## monoclinic PaOBr₃ in C2/m
hybrid DFT (HSE06) results
calculated minimum vertical band gap: 3.145 eV

## rhombohedral AlGa₅N₆ in R3, -0.8% axial strain in the [0001] direction
MACE-MPA-0 (machine-learned potential) results
volume per atom: 11.5 Å³/atom

## tetragonal InPS₄ in I4̄
HSE03 results
calculated band-gap energy: 3.20 eV
lab value: band gap 3.44 eV

## HfSiO4 in P-3m1, at 1 GPa
DFT-PBEsol results
CBM effective mass: 0.95 m0

## cubic FePbO₃ in Pm3̄m
DFT (r2SCAN) results
net magnetization: 0.80 μ_B/atom

## orthorhombic P in Cmce, under biaxial strain of +0.5% in the (010) plane
PBE+D3(BJ) results
lowest optical phonon frequency at Γ (imaginary shown as negative): 89.74 1/cm

## NaLaHf2Te6 in Amm2
MACE-MPA-0 (machine-learned potential) results
volume per atom: 36.0 Å³/atom

## rhombohedral Cr₂BiInO₆ in R3
PET-OMat-S (machine-learned potential) results
remark: without LO-TO splitting
highest optical phonon frequency at Γ: 606 1/cm

## hexagonal Zr₂NCl in P6̄m2
DFT-PBE results
lattice parameter along the a axis: 3.150 Å
c-axis lattice parameter: 7.083 Å
volumetric mass density: 6.328 g cm⁻³
average distance from each atom to its closest neighbor: 2.441 Å
distance from zirconium to the closest atom in its first coordination shell: 2.335 Å
longest Zr bond length in the first coordination shell: 2.335 Å

## ZrSn3S8, sheet, +0.75% uniaxial strain in its plane, at right angles to a shortest lattice vector
DFT (LDA) results
E_vac − E_VBM: 6.77 eV

## CsLi2Sb in Fm-3m
DFT (r2SCAN) results
remark: doubtful; without LO-TO splitting
highest optical phonon frequency at Γ: 188 1/cm

## orthorhombic WTaO₄ in Cmmm
r2SCAN+rVV10 results
remark: doubtful: it includes the strain energy of another functional's geometry
E_form: -2.43 eV atom⁻¹

## ZnSiN2 in P3m1
DFT-PBE results
orientationally averaged effective hole mass (harmonic average): 0.589 m0

## MgCu2O4 in I41/a, at 6 GPa
WC results
volume per atom: 9.3 Å³/atom

## marcasite FeS2 in Pnnm
GW (G0W0@PBEsol) results
remark: doubtful: the step to a band edge, which was taken from another method's bands, may not hold here
calculated minimum vertical band gap: 1.154 eV

## monoclinic SnBr₄ in P2₁/c, under 6 GPa
r2SCAN+D3(BJ) results
orientationally averaged effective hole mass (harmonic average): 0.714 m0

## tetragonal Ti₂CaSrO₆ in I4̄2m, -1% axial strain in the [110] direction
DFT-PBE results
volume per atom: 11.8 Å³/atom

## CuPt-ordered GaAlAs2 in R3m, +3% uniaxial strain along [1-100]
DFT-PBE results
lattice parameter along the a axis: 4.152 Å
c-axis lattice parameter: 19.81 Å
volumetric mass density: 4.234 g cm⁻³
average distance from each atom to its closest neighbor: 2.491 Å
distance from gallium to the closest atom in its first coordination shell: 2.502 Å
longest Ga bond length in the first coordination shell: 2.532 Å

## hexagonal Fe₄TaHf in P6₃mc
PET-OMat-S (machine-learned potential) results
remark: without LO-TO splitting
highest optical phonon frequency at Γ: 332 1/cm

## SrZrNi4P4 in C2/m, -0.5% biaxial strain in the (100) plane
PET-OMat-S (machine-learned potential) results
strain energy per atom: 0.490 meV atom⁻¹
mean in-plane stress σ_∥ (positive = tensile): -1.077 GPa

## hexagonal Na₆AsBi in P6̄m2
DFT-PBEsol results
bulk modulus: 21 GPa

## cubic BaFeO3 in Pm-3m
DFT (r2SCAN) results
electronic density of states near the Fermi level (within about 0.2 eV): 0.131 states/eV per atom
near-E_F spin polarization: 71.10 %
largest single-site spin moment (m_max): 3.454 Bohr magnetons

## Pb2MgSe2Te in P-3m1, +0.8% uniaxial strain along [0001]
DFT-PBEsol results
lattice parameter along the a axis: 4.223 Å
c-axis lattice parameter: 10.62 Å
volumetric mass density: 7.330 g cm⁻³
average distance from each atom to its closest neighbor: 2.963 Å
distance from lead to the closest atom in its first coordination shell: 3.066 Å
longest Pb bond length in the first coordination shell: 3.171 Å

## trigonal TaZr₃Hf₂N₆ in P3m1
PET-OMAD-S (machine-learned potential) results
volume per atom: 11.4 Å³/atom

## monoclinic CaCH₂O₃Cl in C2/m
HSE06@PBE results
calculated minimum vertical band gap: 5.402 eV

## tetragonal TaRbCs₂O₈ in I4̄2m, under biaxial strain of +3% in the (001) plane
SevenNet-0 (machine-learned potential) results
strain energy per atom: 5.138 meV atom⁻¹
mean in-plane stress σ_∥ (positive = tensile): 1.390 GPa

## HfZr3C4 in Pm-3m, +2% uniaxial strain along [111], other dimensions held
WC results
electronic density of states near the Fermi level (within about 0.2 eV): 0.137 states/eV per atom

## RhCo4 in R-3m, +1% uniaxial strain along [0001]
PET-OMat-S (machine-learned potential) results
volume per atom: 11.8 Å³/atom

## B20 RuGe, under biaxial strain of +3% in the (001) plane
DFT-PBEsol results
volumetric mass density: 9.966 g cm⁻³
average distance from each atom to its closest neighbor: 2.440 Å
distance from germanium to the closest atom in its first coordination shell: 2.440 Å
longest Ge bond length in the first coordination shell: 3.100 Å
strain along the (001) plane normal: -3.120 %

## hexagonal SiSn in P6₃/mmc
GFN1-xTB (tight binding) results
volume per atom: 27.2 Å³/atom

## cubic Ga₃Mg in Pm3̄m
DFT (r2SCAN) results
lowest optical phonon frequency at Γ (imaginary shown as negative): 95.52 1/cm

## Cu3Au-type Cu₃Pd
MEAM (force field) results
lowest optical phonon frequency at Γ (imaginary shown as negative): 124.8 1/cm